Simulation summary

TaPt6Pb in Amm2, orthorhombic, under biaxial strain of +1% in the (100) plane
functional: PET-MAD-S 1.6 (machine-learned potential)
V/N: 16.7 Å^3/atom

Ti5Co2 in C2/c, monoclinic
functional: HSEsol
V/N: 14.7 Å^3/atom

defect chalcopyrite cadmium thioaluminate in I-4, tetragonal
functional: LDA
V/N: 21.3 Å^3/atom
experiment: volume 22.82 Å³/atom (diffraction)

YGa3 in I4/mmm, tetragonal
functional: PET-OMat-S (machine-learned potential)
V/N: 20.0 Å^3/atom